Computed values

Calculations on ErCl3 [P63/mmc] with HSE06 (remark: 4f levels left out) yield a calculated band gap of 4.65 eV.

Calculations on tetragonal Ho3Co2Al5 [#127] with r2SCAN yield a density of 6.84 g/cm³, an energy above competing phases of 1 meV/atom and a states at Fermi level of 0.59 per eV per atom.

With r2SCAN, we obtain for the tetragonal Ta4FeGa(101) surface [#124] a work function of 4.25 eV.

With r2SCAN+U, we obtain for the cubic dysprosium ferrite(211) surface [#221] (remark: 4f levels left out) an ionization energy of 6.33 eV.

Calculations on WSeS [P-3m1] with Boltzmann equation in r2SCAN+rVV10 yield a share of the lattice thermal conductivity that is tunnelling between modes at 300 K by the Boltzmann equation in r2SCAN of 0.04 %, a ratio of the best direction's lattice thermal conductivity to the worst's at 300 K by the Boltzmann equation in r2SCAN of 50.05, a lattice thermal conductivity in its worst direction at 300 K by the Boltzmann equation in r2SCAN of 1.63 W/(m K), a mean width of the phonons, as a share of their frequency, at 300 K by the Boltzmann equation in r2SCAN of 0.19 % and a mean lattice thermal conductivity at 300 K by the Boltzmann equation in r2SCAN of 54.81 W/(m K).

Calculations on B3 magnesium telluride (temperature: 300) with r2SCAN+rVV10 yield a lattice thermal conductivity in its best direction at 300 K by the Boltzmann equation in r2SCAN of 15.23 W/(m K), a mean lattice thermal conductivity with one isotope of each element at 300 K by the Boltzmann equation in r2SCAN of 15.98 W/(m K), a share of the heat-carrying phonons' scattering that is by four-phonon collisions at 300 K by the Boltzmann equation in r2SCAN of 18.4 %, a free path beyond which half of the heat is carried at 300 K by the Boltzmann equation in r2SCAN of 121.6 nm, a lattice thermal conductivity along a at 300 K by the Boltzmann equation in r2SCAN of 15.23 W/(m K) and a lattice thermal conductivity along b at 300 K by the Boltzmann equation in r2SCAN of 15.23 W/(m K).

With Boltzmann transport at a constant relaxation time (r2SCAN's bands fitted to HSE06's, with spin-orbit coupling), we obtain for triclinic GaS2 [#2] (temperature: 300, bands: hse06, doping: 19) a Seebeck coefficient with 10¹⁹ electrons per cm³ at 300 K from the bands alone of -351 μV/K, a conductivity mass with 10¹⁹ electrons per cm³ at 300 K of 0.54 mₑ, a complexity factor with 10¹⁹ electrons per cm³ at 300 K of 4.7, a peak power factor with electrons at 300 K for 10 fs of 20.0 μW/(cm K²), a peak power factor with electrons at 300 K for 10 fs along the best axis of 59.1 μW/(cm K²) and a ratio of the best axis's peak power factor with electrons at 300 K to the worst axis's at that doping of 90.2.

Calculations on grattarolaite (Fe3O3(PO4)) [R3m] with HSE06 yield a free path beyond which half of the heat is carried at 300 K by the Boltzmann equation in HSE06 of 25.3 nm and a share of the heat-carrying phonons' scattering that is by four-phonon collisions at 300 K by the Boltzmann equation in HSE06 of 23.7 %.

Calculations on monoclinic SrGe4O9 [#5] with r2SCAN yield a density of 4.94 g/cm³, an energy above competing phases of -8 meV/atom and a cohesive energy of 5.14 eV/atom.

Calculations on SrCa2Ir [Cmcm] with r2SCAN yield a shear modulus of 16 GPa and a Young's modulus of 40 GPa.

Calculations on YZrN [P-6m2] with r2SCAN yield a shear modulus of 65 GPa and a Young's modulus of 164 GPa.

With HSE06, we obtain for tetragonal RbLaS4 [#125] a volume of 26.6 Å³/atom.

Calculations on trigonal AlSiSe3 [#162] (temperature: 300, grain: 20) with Boltzmann equation in PET-MAD, on a structure that the potential relaxed and DFT didn't yield a mean lattice thermal conductivity at 300 K by the Boltzmann equation in a learned potential of 6.89 W/(m K), a lattice thermal conductivity in its best direction at 300 K by the Boltzmann equation in a learned potential of 9.71 W/(m K), a lattice thermal conductivity in its worst direction at 300 K by the Boltzmann equation in a learned potential of 1.25 W/(m K), a ratio of the best direction's lattice thermal conductivity to the worst's at 300 K by the Boltzmann equation in a learned potential of 7.76, a mean lattice thermal conductivity with one isotope of each element at 300 K by the Boltzmann equation in a learned potential of 7.05 W/(m K) and a mean width of the phonons, as a share of their frequency, at 300 K by the Boltzmann equation in a learned potential of 2.08 %.

Calculations on Hf3ZrBN3 [Pm-3m] with r2SCAN yield a net magnetic moment of 0.00 μB/atom.

With Boltzmann equation in r2SCAN+rVV10, with As's mass set to 27, we obtain for tetragonal AgCu2AsTe4 [#121] (temperature: 300, mass of: As, mass: 27.0) (remark: without scattering by electrons) a lattice thermal conductivity along b at 300 K by the Boltzmann equation in r2SCAN, with one element's mass changed of 2.77 W/(m K) and a lattice thermal conductivity along c at 300 K by the Boltzmann equation in r2SCAN, with one element's mass changed of 2.02 W/(m K).

With r2SCAN, we obtain for n = 2 Ruddlesden–Popper Sr3Ti2O7 a lattice thermal conductivity along a at 300 K by the Boltzmann equation in r2SCAN of 5.73 W/(m K), a lattice thermal conductivity along b at 300 K by the Boltzmann equation in r2SCAN of 5.73 W/(m K), a lattice thermal conductivity along c at 300 K by the Boltzmann equation in r2SCAN of 2.93 W/(m K), a free path beyond which half of the heat is carried at 300 K by the Boltzmann equation in r2SCAN of 3.3 nm, a mean lattice thermal conductivity with one isotope of each element at 300 K by the Boltzmann equation in r2SCAN of 4.80 W/(m K) and a share of the heat-carrying phonons' scattering that is by four-phonon collisions at 300 K by the Boltzmann equation in r2SCAN of 13.5 %.

Calculations on tetragonal Pd5TlAs [#123] with r2SCAN yield a states at Fermi level of 0.155 per eV per atom.

With anisotropic Eliashberg theory in r2SCAN, we obtain for tetragonal ScCu2 [#139] a superconducting temperature by anisotropic Eliashberg theory in r2SCAN of 0.0 K.

Calculations on the orthorhombic SrMg2UN4(111) surface [#42] with r2SCAN yield a surface energy of 0.94 J/m2.

Calculations on trigonal Ba6Ti7Ta9O42 [#143] (wavelength: 633, thickness: 10) with r2SCAN, for the best-conducting or the mean polarisation yield an energy of the lowest plasmon for the best-conducting or the mean polarisation of 0.61 eV.

Calculations on wurtz-stannite Li2CdSnS4 with derived from perturbation theory for the dielectric response (r2SCAN) yield a largest principal refractive index of 2.18 and a mean Born charge of Sn of 2.93 e.

With Boltzmann equation in the hybrid HSE06, we obtain for tetragonal MgBeS2 [#122] a share of the lattice thermal conductivity that is tunnelling between modes at 300 K by the Boltzmann equation in HSE06 of 1.01 %, a ratio of the best direction's lattice thermal conductivity to the worst's at 300 K by the Boltzmann equation in HSE06 of 1.21, a lattice thermal conductivity in its worst direction at 300 K by the Boltzmann equation in HSE06 of 21.61 W/(m K), a mean width of the phonons, as a share of their frequency, at 300 K by the Boltzmann equation in HSE06 of 0.58 %, a mean lattice thermal conductivity at 300 K by the Boltzmann equation in HSE06 of 24.57 W/(m K) and a mean lattice thermal conductivity in HSE06 at 300 K in grains of 20 nm of 6.31 W/(m K).

With r2SCAN, we obtain for rhombohedral Ba4BiO6 [#167] a volume of 19.1 Å³/atom.

Calculations on Fe8Ga [I4/mmm] with r2SCAN yield a largest atomic moment of 2.78 μB, a magnetisation of 2.26 T, a size of the spin polarisation at Fermi level of 41 % and a lead of parallel spins over the best other order of 219 meV per magnetic atom.

With phonons at Γ and the response to a field (r2SCAN+rVV10), we obtain for Mg4CdSe5 [I-4] (temperature: 600, bands: hse06, carriers: electrons, doping: 19) a static permittivity, as AMSET was given it of 7.1 and a polar phonon's effective energy of 36 meV.

With HSE06 with spin-orbit coupling where it matters, over all directions, we obtain for antifluorite dimagnesium germanide [#225] a mean electron effective mass of 0.26 m_e. Experiment gives it an electron mass of 0.18 m_e (CaF2 type, lowest conduction subband at X).

With r2SCAN, we obtain for Sc12Ni6Bi [R-3] a ratio of the second-greatest to the greatest of the three principal plasma energies of 0.84, a share of sunlight that a flat surface absorbs of 45 %, a transmittance of daylight through a film 10 nm thick of 23 %, a plasmonic quality −ε1/ε2 at 633 nm of 0.00, a reflectance at 633 nm of 50 % and a contrast of the reflectance between polarisations at 633 nm of 3 points.

Calculations on rhombohedral PbNiF6 [#148] with r2SCAN yield a volume of 13.4 Å³/atom. As measured, it has a volume of 13.71 Å³/atom (diffraction).

Calculations on monoclinic Sc5SbTe5 [#8] with r2SCAN yield a formation energy of -1.35 eV/atom.

With r2SCAN+U, we obtain for orthorhombic Ba3Fe2O5 [#71] a calculated least direct gap of 1.44 eV and a calculated band gap with spin-orbit coupling of 1.03 eV.

With Meep, on r2SCAN, we obtain for YCuSi [P63/mmc] a wire-grid extinction ratio at 365 nm of 21.6 dB and a wire-grid transmittance at 365 nm of 67 %.

Calculations on the monoclinic Ni2Pd3(110) surface [#15] with r2SCAN yield a surface energy of 1.77 J/m2.